Calculated properties

We ran PBEsol on cotunnite-type BaF2 and found that its mean clamped-ion dielectric constant is 2.628 and its direction-averaged n(0) is 1.621. When it is measured, the refractive index is 1.518 (9-coordinated Ba, at 589 nm, mean over crystal directions if anisotropic). When BaF2 (fluorite, Fm-3m) is measured, the electronic permittivity is 2.157 (80 K).
When BaScAlB2O7 (R3) is calculated with PBE, the mean clamped-ion dielectric constant is 2.643, the direction-averaged n(0) is 1.626 and the birefringence (n_e − n_o) is -0.046.
When HfS2 (Pca21) is calculated with PBEsol, the mean clamped-ion dielectric constant is 12.04 and the direction-averaged n(0) is 3.470. In experiments on HfS2 (P-3m1), the electronic permittivity is 6.2 (in the basal plane) and the refractive index is 2.49.
We ran PBE on Ba3SrS4 (No. 221) and found that its mean clamped-ion dielectric constant is 4.781, its direction-averaged n(0) is 2.187 and its birefringence (n_e − n_o) is 0.000.
We ran PBEsol on BaLi2GeSe4 (No. 121) (remark: doubtful) and found that its mean clamped-ion dielectric constant is 6.061 and its direction-averaged n(0) is 2.462.
When zinc-blende AlN is calculated with PBEsol+D3(BJ), the mean clamped-ion dielectric constant is 4.671. Experimentally, it has an electronic permittivity of 4.2 (zinc blende).
We ran PBE on BaSrTe2 (No. 123) and found that its mean clamped-ion dielectric constant is 5.951 and its direction-averaged n(0) is 2.439.
We ran PBEsol on HfTiO4 (No. 4) and found that its mean clamped-ion dielectric constant is 6.268 and its direction-averaged n(0) is 2.504. Measurements on HfTiO4 (orthorhombic, Pbcn) find a refractive index of 2.2 (film, at 550 nm, annealed, XPS Hf:Ti 0.38:0.62).
We ran PBEsol on α-GaPO4 and found that its mean clamped-ion dielectric constant is 2.730, its direction-averaged n(0) is 1.652 and its birefringence (n_e − n_o) is 0.020. Experimentally, it has an electronic permittivity of 2.57 (optical) and a refractive index of 1.603 (quartz type, at 589 nm).
When Zr3Si3N8 (No. 6) is calculated with r2SCAN, the mean clamped-ion dielectric constant is 5.590 and the direction-averaged n(0) is 2.364.
When MgZn3Se4 (No. 215) is calculated with PBE, the mean clamped-ion dielectric constant is 6.552, the direction-averaged n(0) is 2.560 and the birefringence (n_e − n_o) is 0.000.
When cubic Na3SbSe4 is calculated with r2SCAN, the mean clamped-ion dielectric constant is 5.276, the direction-averaged n(0) is 2.297 and the birefringence (n_e − n_o) is 0.000.
When B1 CaSe is calculated with PBEsol, the mean clamped-ion dielectric constant is 5.842, the direction-averaged n(0) is 2.417 and the birefringence (n_e − n_o) is 0.000. In experiments on it, the electronic permittivity is 5.04 (rock-salt) and the refractive index is 2.292 (at 555 nm).
When Li2Sr6SbAsO12 (No. 148) is calculated with PBEsol, the mean clamped-ion dielectric constant is 3.758, the direction-averaged n(0) is 1.939 and the birefringence (n_e − n_o) is -0.032.
When HfZrSi2O8 (No. 3) is calculated with PBEsol, the mean clamped-ion dielectric constant is 4.058 and the direction-averaged n(0) is 2.014.
We ran PBEsol on Zn2CdF2Br4 (No. 139) and found that its mean clamped-ion dielectric constant is 3.756 and its direction-averaged n(0) is 1.938.